Simulation summary

## RbPN2 (Fd-3m)
GAM results
min. optical phonon freq. at Γ (imag. as negative): -45.48 1/cm
average ε∞: 4.460
isotropically averaged refractive index n(λ → ∞): 2.112
optical anisotropy Δn (ne − no): 0.000

## Cu5Mg (P6/mmm)
DFT (PBEsol) results
min. optical phonon freq. at Γ (imag. as negative): 44.50 1/cm
phonon resistivity ρph perpendicular to c at T = 300 K: 7.657 uOhm cm
phonon-limited resistivity along the c axis at 300 K: 4.727 uOhm cm
electron-phonon mass enhancement parameter λ: 0.330
electron MFP at 300 K: 15.47 nm

## Ti3Pt2Au (P4/mmm)
PET-OMat-S (machine-learned potential) results
min. optical phonon freq. at Γ (imag. as negative): 62.34 1/cm

## 4H-SnS2 (P63mc), (0001) plane strained biaxially by -1%
rev-vdW-DF2 results
min. optical phonon freq. at Γ (imag. as negative): 28.04 1/cm
isotropic average of the lattice thermal conductivity tensor at 300 K: 9.908 W/m·K
κL (⊥ c, 300 K): 14.02 W/m·K
c-axis lattice thermal conductivity at 300 K: 1.684 W/m·K
direction-averaged lattice contribution to the thermal conductivity at 300 K with every element isotopically pure: 10.15 W/m·K
measured: SnS2 (P-3m1): thermal conductivity 3.45 W/(m K) (nanostructure, 16 nm, in the basal plane, 295 K, microfabricated thermoelectric measurement platform)

## Y6InBiO2 (Fm-3m), +1% uniaxial strain along [110]
DFT (PBEsol) results
min. optical phonon freq. at Γ (imag. as negative): 64.44 1/cm

## CuNb2Si2 (Immm)
DFT (PBEsol) results
min. optical phonon freq. at Γ (imag. as negative): 132.2 1/cm
electron-phonon mass enhancement parameter λ: 0.354
electron MFP at 300 K: 6.280 nm

## Sn3Ni2Cu4Sb3 (R32), (11-20) plane strained biaxially by +3%
PET-OMat-S (machine-learned potential) results
min. optical phonon freq. at Γ (imag. as negative): 63.75 1/cm

## Ga6AsP2Sb3 (C2/m)
DFT (PBEsol) results
min. optical phonon freq. at Γ (imag. as negative): 49.35 1/cm

## In3Al2Sb5 (R3m)
DFT (PBEsol) results
min. optical phonon freq. at Γ (imag. as negative): 26.11 1/cm
isotropic average of the lattice thermal conductivity tensor at 300 K: 9.497 W/m·K
κL (⊥ c, 300 K): 11.10 W/m·K
direction-averaged lattice contribution to the thermal conductivity at 300 K with every element isotopically pure: 9.574 W/m·K

## ZnAuMg2Ba (I4mm)
PET-MAD-S 1.6 (machine-learned potential) results
min. optical phonon freq. at Γ (imag. as negative): 71.90 1/cm

## SnPb3MgSe5 (R3m)
DFT (r2SCAN) results
min. optical phonon freq. at Γ (imag. as negative): 31.30 1/cm

## Ga2S2Te (I41md)
DFT (r2SCAN) results
min. optical phonon freq. at Γ (imag. as negative): 52.93 1/cm
average ε∞: 5.832
isotropically averaged refractive index n(λ → ∞): 2.415
optical anisotropy Δn (ne − no): -0.082

## ZnAsI (Cmcm)
HSE06+D3(BJ) results
min. optical phonon freq. at Γ (imag. as negative): 27.12 1/cm

## PtRh2Hf3 (P4/mmm)
DFT (PBEsol) results
min. optical phonon freq. at Γ (imag. as negative): 42.60 1/cm

## wurtzite SiC, applied [11-20]–[1-100] shear of +1.2%
GFN1-xTB (tight binding) results
min. optical phonon freq. at Γ (imag. as negative): 232.6 1/cm

## AlLuY2S6 (R3)
DFT (r2SCAN) results
min. optical phonon freq. at Γ (imag. as negative): 89.23 1/cm
average ε∞: 5.994
isotropically averaged refractive index n(λ → ∞): 2.448
optical anisotropy Δn (ne − no): -0.017

## Mg3Hg2S3Te2 (R3m)
DFT (r2SCAN) results
min. optical phonon freq. at Γ (imag. as negative): 18.74 1/cm

## Rb3LaCl6 (C2/m)
DFT (r2SCAN) results
min. optical phonon freq. at Γ (imag. as negative): -25.53 1/cm
average ε∞: 2.354
isotropically averaged refractive index n(λ → ∞): 1.534

## ZnNaCsO2 (C2/c)
SevenNet-0 (machine-learned potential) results
min. optical phonon freq. at Γ (imag. as negative): 51.63 1/cm

## Pt5Ga (P-62m)
DFT (r2SCAN) results
min. optical phonon freq. at Γ (imag. as negative): 48.10 1/cm

## Zn2Cd3Se2Te3 (Imm2)
DFT (PBEsol) results
min. optical phonon freq. at Γ (imag. as negative): 27.45 1/cm

## Co3Mo (Pm-3m)
DFT (r2SCAN) results
min. optical phonon freq. at Γ (imag. as negative): 173.3 1/cm

## CoGe2 (Cmce), applied [001]–[100] shear of +3.6%
DFT (PBEsol) results
min. optical phonon freq. at Γ (imag. as negative): 110.0 1/cm

## Rb2HfCl2I4 (C2/m)
DFT (r2SCAN) results
min. optical phonon freq. at Γ (imag. as negative): 11.10 1/cm